DFT results

We ran DFT-PBEsol on Sc2Co3Al [R-3m] and found that its ΔH_f is -0.4 eV atom⁻¹.

We ran DFT-PBEsol on Y3PdCu2 [P4/mmm] and found that its ΔH_f is -0.4 eV atom⁻¹.

We ran r²SCAN+rVV10+SOC on Zr2ZnAl [Amm2] (remark: doubtful: it includes the strain energy of another functional's geometry) and found that its ΔH_f is -0.4 eV atom⁻¹.

We ran DFT-HSE06 on LaRuIn4 [Pmma] (remark: doubtful: it includes the strain energy of another functional's geometry) and found that its ΔH_f is -0.5 eV atom⁻¹.

We ran N12 on CuInS2 [Pnma] (remark: doubtful: it includes the strain energy of another functional's geometry) and found that its ΔH_f is -0.3 eV atom⁻¹. Experimentally, CuInS2 (I-42d) has a formation enthalpy of -222 kJ/mol (give or take 0.034, from 902 to 1,110 K, by Knudsen-cell mass spectrometry).

We ran DFT-HSE06 on LaPb [I41/amd] (remark: doubtful: it includes the strain energy of another functional's geometry) and found that its ΔH_f is -0.7 eV atom⁻¹.

When Li3Ag8 [C2/m] is calculated with vdW-DF-cx (remark: doubtful: it includes the strain energy of another functional's geometry), the ΔH_f is -0.1 eV atom⁻¹.

We ran DFT-r2SCAN on BaAu3In3 [Pmmn] and found that its ΔH_f is -0.6 eV atom⁻¹.

We ran DFT-PBEsol on Ta2WGe6 [C222] and found that its ΔH_f is -0.2 eV atom⁻¹.

When TiNiAg [I4mm] is calculated with MACE-MPA-0 (machine-learned potential), the ΔH_f is -0.1 eV atom⁻¹.

We ran DFT-HSE06 on ZrZn3 [P63/mmc] (remark: doubtful: it includes the strain energy of another functional's geometry) and found that its ΔH_f is -0.3 eV atom⁻¹.

When ZrFeP [Pnma] is calculated with MACE-MPA-0 (machine-learned potential), the ΔH_f is -1.1 eV atom⁻¹.

We ran DFT-PBEsol on Ag3BrI2 [Imm2] and found that its ΔH_f is -0.4 eV atom⁻¹.

We ran MACE-MPA-0 (machine-learned potential) on Ba4SbTe2Br [I4/mmm] and found that its ΔH_f is -1.7 eV atom⁻¹.

When BaSr3Cu2 [C2/m] is calculated with DFT-PBEsol, the ΔH_f is 0.0 eV atom⁻¹.

When SnGeSb3O10 [C2] is calculated with DFT-PBEsol, the ΔH_f is -1.4 eV atom⁻¹.

We ran DFT (LDA) on Sr4Pt2Au [R-3m] (remark: doubtful: it includes the strain energy of another functional's geometry) and found that its ΔH_f is -0.7 eV atom⁻¹.

We ran rev-vdW-DF2 on Ag3Pd2Sn [C2] and found that its ΔH_f is -0.1 eV atom⁻¹.

When InAl2NP2 [Imm2] is calculated with SevenNet-0 (machine-learned potential), the ΔH_f is -0.5 eV atom⁻¹.

When Ag2H2F5 [Immm] is calculated with optPBE-vdW (remark: doubtful: it includes the strain energy of another functional's geometry), the ΔH_f is -1.3 eV atom⁻¹.

We ran DFT-PBEsol on Cd3ZnSTe3 [Amm2] and found that its ΔH_f is -0.4 eV atom⁻¹.

When a sheet of Sn4PtS5Se5 [Cm] (1 layer) is calculated with r²SCAN+D3(BJ), the ΔH_f is -0.4 eV atom⁻¹.

When Rb2SrZn2Se3S [Cm] is calculated with DFT-PBEsol, the ΔH_f is -1.2 eV atom⁻¹.

We ran DFT-HSE06 on PbSnSSe [Cm] and found that its ΔH_f is -0.5 eV atom⁻¹.

When In2Al3P3S3 [Pmm2] is calculated with vdW-DF, the ΔH_f is -0.8 eV atom⁻¹.

When Hf4CuZn3 [P4/mmm] is calculated with PET-OMAD-S (machine-learned potential), the ΔH_f is -0.2 eV atom⁻¹.

We ran r²SCAN+D3(BJ) on SrMg2Ag2Sn2 [R-3m] (remark: doubtful: it includes the strain energy of another functional's geometry) and found that its ΔH_f is -0.4 eV atom⁻¹.

We ran DFT-r2SCAN on CsRbLi2Br4 [Imm2] and found that its ΔH_f is -2.0 eV atom⁻¹.

When Mn5Al8 [R3m] is calculated with DFT-r2SCAN (remark: doubtful: it includes the strain energy of another functional's geometry), the ΔH_f is -0.1 eV atom⁻¹. Measurements on it find a formation enthalpy of -40.8 kcal/mol (298 K).

We ran rVV10 on a two-dimensional crystal of CrSeBr [Pmmn] (layer number N = 1) and found that its ΔH_f is -0.7 eV atom⁻¹.

We ran DFT-r2SCAN on ZrPtSi2 [Cmcm] and found that its ΔH_f is -0.9 eV atom⁻¹.

We ran SevenNet-l3i5 (machine-learned potential) on Co4NiSi10 [I4/mmm] and found that its ΔH_f is -0.5 eV atom⁻¹.